Task: estimate the vdW-DF3-opt2 result for SnPtS (space group No. 29).
Answer: formation energy -0.62 eV/atom

Task: estimate the r2SCAN meta-GGA result for CdRh2SnSe4 (space group P2/m) (no spin).
Answer: formation energy -0.33 eV/atom

Q: What does r2SCAN meta-GGA give for Ca₃Li₂ (space group No. 139)?
A: The formation energy is 0.08 eV/atom.

Q: What does r2SCAN+rVV10 give for SrNi2O4Br (space group P21/m)?
A: The formation energy is -1.62 eV/atom.

Task: estimate the r2SCAN meta-GGA result for Mn₂Mg₅O₈ (space group No. 71).
Answer: formation energy -2.66 eV/atom

Task: estimate the r2SCAN meta-GGA result for Sr2AlOsO6 (space group Cmmm).
Answer: formation energy -2.56 eV/atom

Task: estimate the r2SCAN meta-GGA result for CuPb₂Ge₂O₇ (space group No. 15).
Answer: formation energy -1.44 eV/atom

Q: What does r2SCAN meta-GGA give for Cu₂Pt₆B (space group No. 225)?
A: The formation energy is -0.16 eV/atom.

Task: estimate the r2SCAN+U result for hexagonal Ce₂O₃.
Answer: formation energy -3.77 eV/atom
As measured, Ce2O3 (P-3m1) has a formation enthalpy of -1800 kJ/mol (298 K).

Q: What does r2SCANh give for LiCaP (space group Pnma)?
A: The formation energy is -1.22 eV/atom.

Task: estimate the r2SCAN meta-GGA result for AlNi₃Mg₂O₈ (space group No. 160).
Answer: formation energy -1.99 eV/atom

Task: estimate the r2SCAN meta-GGA result for Al₄Lu₃Eu (space group No. 139).
Answer: formation energy -0.37 eV/atom

Task: estimate the r2SCAN meta-GGA result for NiMoAs (space group No. 189).
Answer: formation energy -0.20 eV/atom

Task: estimate the r2SCAN+U result for K6Ni5Mn6O21(O2) (space group P1).
Answer: formation energy -1.64 eV/atom

Q: What does r2SCAN+rVV10 give for Ca₅Sb₂Te₃Cl₁₀ (space group No. 164)?
A: The formation energy is -2.11 eV/atom.

Q: What does r2SCANh give for LuCa₂H₇ (space group No. 156)?
A: The formation energy is -0.65 eV/atom.

Task: estimate the r2SCANh result for Li₂NaSb (space group No. 225).
Answer: formation energy -0.72 eV/atom

Task: estimate the r2SCAN meta-GGA result for LaCaC₄ (space group No. 12).
Answer: formation energy -0.21 eV/atom

Q: What does r2SCAN meta-GGA give for CuKP₂S₆ (space group No. 1)?
A: The formation energy is -0.55 eV/atom.

Task: estimate the r2SCAN meta-GGA result for Zn₂AgSr₂P₃ (space group No. 194).
Answer: formation energy -0.83 eV/atom

Task: estimate the r2SCAN meta-GGA result for BeVGe (space group No. 194).
Answer: formation energy -0.18 eV/atom

Q: What does r2SCAN meta-GGA give for AuKSb (space group No. 59)?
A: The formation energy is -0.50 eV/atom.

Task: estimate the r2SCAN+rVV10 result for CaSrN (space group No. 160).
Answer: formation energy -0.81 eV/atom

Q: What does r2SCAN meta-GGA give for CsFeTiO4 (space group Cc)?
A: The formation energy is -2.47 eV/atom.

Q: What does r2SCAN meta-GGA give for Cu₃KS₃ (space group No. 187)?
A: The formation energy is -0.50 eV/atom.

Q: What does r2SCAN+rVV10 give for BiSCl (space group No. 11)?
A: The formation energy is -0.82 eV/atom.
Experiment gives BiSCl (Pnma) a formation enthalpy of -207.5 kJ/mol, or -0.7169 eV/atom (powder, 298 K, decomposition pressure measurements).

Task: estimate the r2SCAN+rVV10 result for BiKRbAs (space group No. 19).
Answer: formation energy -0.52 eV/atom

Q: What does r2SCAN meta-GGA give for Ga₂Mn₆ZrGe₄ (space group No. 191)?
A: The formation energy is -0.25 eV/atom.

Q: What does DFT (PBEsol) give for CuZr₂As₂ (space group No. 194)?
A: The formation energy is -0.87 eV/atom.

Task: estimate the r2SCAN meta-GGA result for KTcO₅P (space group No. 43).
Answer: formation energy -2.14 eV/atom

Q: What does r2SCAN meta-GGA give for CdPtSr (space group No. 62)?
A: The formation energy is -0.75 eV/atom.

Q: What does r2SCAN meta-GGA give for La₇K₄Cl₂₅ (space group No. 11)?
A: The formation energy is -2.69 eV/atom.